Calculations on CdMnTe2 (P-3m1) with MACE-MPA-0 (machine-learned potential) yield a volume of 27 Å³/atom.
With MACE-MPA-0+D3(BJ) (machine-learned potential), we obtain for ScTaO4 (Cmmm) (+0.8% biaxial strain in the (001) plane) a volume of 12 Å³/atom.
Calculations on tetragonal PdZnAl4 (I422) (-1.2% isotropic strain within the (100) plane) with PBE yield a volume of 16 Å³/atom.
With PBE, we obtain for hexagonal HfZrMn4 (P63mc) (ISPIN = 1) a volume of 14 Å³/atom.
Calculations on YAgOS (P3m1) with SevenNet-l3i5 (machine-learned potential) yield a volume of 23 Å³/atom.
In the lab, YPt3 (Pm-3m) shows a volume of 16.84 Å³/atom (diffraction). With r²SCAN, we obtain for AuCu3-type YPt3 a volume of 17 Å³/atom.
Calculations on monoclinic InNa7O4 (P2/m) with MACE-MPA-0 (machine-learned potential) (remark: doubtful: it relaxed to a cell whose proportions differ from the given one's by over 8%) yield a volume of 21 Å³/atom.
Calculations on Ag5NiSn2 (Pm) with PBE yield a volume of 19 Å³/atom.
With PBEsol, we obtain for TiNb2N3 (P4/mmm) a volume of 10 Å³/atom.
Calculations on trigonal ScCu2GaO4 (P-3m1) with PBEsol yield a volume of 12 Å³/atom.
Calculations on rhombohedral CsBiF4 (R-3m) with PBEsol yield a volume of 20 Å³/atom.
Calculations on orthorhombic MgZnO2 (Ima2) with PBEsol yield a volume of 12 Å³/atom.
With PET-MAD-S 1.6 (machine-learned potential), we obtain for orthorhombic Al4AsSb3 (Amm2) a volume of 28 Å³/atom.
Calculations on monoclinic Ta2Nb3As5 (C2/m) (at 6 gigapascals) with PET-MAD-S 1.6 (machine-learned potential) yield a volume of 18 Å³/atom.
Measurements on unstrained Cs2LiYCl6 (Fm-3m) find a volume of 28.82 Å³/atom (diffraction). With PBE, we obtain for CLYC (Cs2LiYCl6) (uniaxially strained by -2.4% along [001]) a volume of 30 Å³/atom.
Calculations on trigonal Au4Cu2Pd3In3 (P3m1) with PBE yield a volume of 20 Å³/atom.